With r²SCAN, we obtain for ye'elimite (Al6Ca4O16S) [I-43m] a theoretical E_gap of 5.41 eV.
Calculations on Co6Fe5Si [Immm] (u: 5.6, j: 0.1, double counting: fixed, bands: pbesol, kelvin: 600) with PBEsol+DMFT at 600 K with U = 5.6 eV, J = 0.1 eV and a fixed double counting yield a DMFT magnetic-ion character of the band-edge states (lesser of the two edge values, 0 if there is no gap or a broad band defines it) of 0.00 %.
Calculations on InSbO4·H2O [P-1] with derived from the RPA on the volume (on r2SCAN's orbitals) yield a mass density ρ within the random phase approximation (RPA) of 4.859 g/cm3.
With r²SCAN, we obtain for RuSc2 [I4/mcm] a ρ_calc of 5.34 g/cm3, an energy relative to competing phases of 64 meV/atom, a cohesion energy of 5.23 eV atom⁻¹ and a DOS at the Fermi level of 0.57 per eV per atom.
With r²SCAN, we obtain for Na2TaH6 [P-62m] a shear modulus of elasticity of 30 GPa and a tensile modulus of 76 GPa.
With r²SCAN, we obtain for the (100) surface of SrCaMnO4 [I4mm] a surface energy σ of 1.22 J/m2.
Calculations on Ba2S4Sn [P21/c] with r2SCAN+rVV10 yield an average volume per atom of 28.7 Å³/atom. In the lab, Ba2S4Sn (Pna21) shows a volume of 29.54 Å³/atom (diffraction).
Calculations on CaO6TeTi [P312] with HSE yield a theoretical E_gap of 4.29 eV.
With DFT-LDA, we obtain for BaInPd2 [Pnma] a ρ_calc of 8.49 g/cm3, an energy relative to competing phases of 59 meV/atom and a DOS at the Fermi level of 0.47 per eV per atom.
Calculations on the (101) surface of V3Mo2B6 [Cmmm] with r²SCAN yield a work function φ of 4.65 eV.
With r²SCAN, we obtain for CoGeMn2 [I-4m2] a magnetic moment of 0.25 μB per atom. In the lab, CoGeMn2 (F-43m) shows a saturation moment per atom of 0.7475 μB (polycrystal, 5 K, SQUID).
With r²SCAN, we obtain for GaIr2SiSr (1 0 0) [P4/nmm] a surface energy σ of 1.37 J/m2.
With HSE, we obtain for MoNd2O14Te4 [P-1] (remark: 4f levels left out) a theoretical E_g^dir of 4.55 eV.
Calculations on Sr3As4 [Fdd2] with HSE yield a theoretical E_gap of 1.17 eV.
With r²SCAN, we obtain for BaC2In2 [P-3m1] an average volume per atom of 19.2 Å³/atom.
With r²SCAN, we obtain for Ca2CuPd3 (10-17) [R-3m] a surface energy σ of 1.20 J/m2.
Calculations on CSnV2 MAX phase with r²SCAN (remark: the magnetic order is undecided) yield a magnetic moment of 0.00 μB per atom.
Calculations on δ-InNi with r²SCAN yield a formation energy from the elements of -0.12 eV atom⁻¹. Measurements on InNi (P6/mmm) find a formation enthalpy of -47.35 kJ/mol (298.15 K, experimental value quoted from Schmid).
With r²SCAN, we obtain for ZrMoO4 [Cmmm] an average volume per atom of 12.2 Å³/atom.
Calculations on chalcopyrite CuInS2 with r²SCAN yield a K_0 of 74 GPa. Experiment gives CuInS2 (I-42d) a bulk modulus of 75 GPa.
Calculations on 2H-CsF3Ni with r2SCAN+U (remark: the magnetic order is undecided) yield a maximum on-site magnetic moment of 1.73 μB, a J_s of 0.27 T and an energy of the lowest non-ferromagnetic order relative to the ferromagnetic state of 0.0 meV per magnetic atom. Measurements on it find an ordered moment of 2.26 μB (for Ni, neutron diffraction). Measurements on CsF3Ni (phase not stated) find a saturation moment per atom of 0.12 μB (4.2 K, not the form ordering near 2.7 K).
Calculations on Mg2GeSiN4 [Pmn21] with HSE yield a theoretical E_gap of 4.00 eV.
With r2SCAN+U, we obtain for Sr2CoSi2O7 [P-421m] an average volume per atom of 13.9 Å³/atom.
With G₀W₀@r2SCAN, we obtain for Hg2Mo2O7 [P2/c] a theoretical difference between the direct and fundamental G0W0 band gaps without excitonic effects of 0.13 eV.